First-principles data

We ran optPBE-vdW on the point defect Br_Cl in tetragonal Rb2MnHgCl6 [I4/mmm] (substitution level 1/18) (remark: not the ground state) and found that its net spin magnetization integrated over the cell is 15 μ_B and its largest local spin magnetic moment μ_spin is 4.319 μ_B. We ran HSE06 on the orthorhombic LuFeO3(100) surface [Pnma] (d_slab = 8.3 Å) and found that its computed bandgap energy is 2.38 eV. In the lab, LuFeO3 (Pnma) shows an optical gap of 2.06 eV (taking the gap as direct, at an unstated temperature, from a Tauc plot of absorbance, on a powder). We ran HSE06 on triclinic Fe3PdPtNi2 [P-1] and found that its computed bandgap energy is 0.00 eV. We ran HSE06+D3(BJ) on orthorhombic GeSbTe [Pnna] and found that its computed Eg^dir is 1.245 eV and its directionally averaged hole effective mass (harmonic mean) is 0.658 m_0. We ran r²SCAN+rVV10 on the hexagonal Y2CS(11-20) surface [P6_3/mmc] (d_slab = 7.3 Å) and found that its VBM depth below vacuum is 3.39 eV. We ran r²SCAN+SOC on the tetragonal CuAl2Se4(101) surface [I-42m] (d_slab = 14.3 Å) and found that its E_vac − EF is 5.96 eV. When trigonal WSiGe [P3_212] is calculated with PBEsol, the polycrystalline shear wave velocity is 3.421 km/s and the elastic-constant Debye temperature TD is 467.3 K. When the neutral point defect B_i in trigonal Ta2WSe4Te2 [P3m1] (36-atom simulation cell, with respect to the elemental phases) is calculated with SevenNet-l3i5 (machine-learned potential) (remark: doubtful: it includes the strain energy of another functional's geometry), the defect formation energy is 1.55 eV. We ran HSE06 on the point defect Cr_Ti (15-fold site) in hexagonal pentatitanium trisilicide (substitution level 1/20) and found that its electronic density of states near the Fermi level (within about 0.4 eV) is 0.399 states/eV per atom, its spin polarization ratio near the Fermi energy is 4.66 % and its largest local spin magnetic moment μ_spin is 3.317 μ_B. We ran HSE06 on the point defect Hf_Ti in tetragonal TiWRu3Co3 [P4mm] (substitution level 1/4) and found that its electronic density of states near the Fermi level (within about 0.4 eV) is 0.643 states/eV per atom. When rhombohedral SrAu6Ge [R-3m] is calculated with PBEsol, the electronic density of states near the Fermi level (within about 0.2 eV) is 0.329 states/eV per atom, the Hill shear modulus is 12.26 GPa, the VRH Young's modulus is 35.33 GPa, the elastic stiffness coefficient c11 is 158.3 GPa, the elastic stiffness coefficient c12 is 89.20 GPa and the elastic stiffness coefficient c13 is 71.75 GPa. We ran PBEsol on the monoclinic Mg7Zn2Al2(100) surface [C2/m] (d_slab = 10.6 Å) and found that its surface energy σ is 0.88 J/m². When tetragonal Au5Ag4 [I4/mmm] is calculated with PBEsol, the electronic density of states near the Fermi level (within about 0.4 eV) is 0.273 states/eV per atom. We ran mBEEF on cubic FrK2As [Fm-3m] and found that its me* is 0.16 m_0. We ran PBEsol on the point defect Al_Zn (6-fold site) in orthorhombic Zn2VO4 [Imma] (substitution level 1/8) and found that its electronic density of states near the Fermi level (within about 0.4 eV) is 0.366 states/eV per atom, its spin polarization ratio near the Fermi energy is 90.31 %, its net spin magnetization integrated over the cell is 4.998 μ_B and its largest local spin magnetic moment μ_spin is 1.004 μ_B. When the point defect Ce_Ti in LiNbO3-type magnesium titanate (substitution level 1/14) is calculated with HISS, the computed largest gap near EF is 5.285 eV and the computed energy separation between the highest filled and lowest empty states is 5.285 eV. In experiments on undoped MgTiO3 (geikielite, R-3), the band gap is 3.7 eV.